Computed values

DFT-r2SCAN gives tetragonal GaLiO₂ (I4₁/amd, tetragonal) an electronic permittivity by r2SCAN of 3.69. Experimentally, GaLiO2 (Pna21) has an electronic permittivity of 3.05 (along a).
DFT-r2SCAN gives B-type Y₂O₃ an electronic permittivity by r2SCAN of 4.03. Measurements on Y2O3 (Ia-3) find an electronic permittivity of 3.7 (square of refractive index).
DFT-r2SCAN gives monoclinic Nb₄CaSr₃Si₂O₁₄ (P2₁, monoclinic) an electronic permittivity by r2SCAN of 5.59.
DFT-r2SCAN predicts that orthorhombic PdRb₂Te₂ (Immm, orthorhombic) has an electronic permittivity by r2SCAN of 6.66.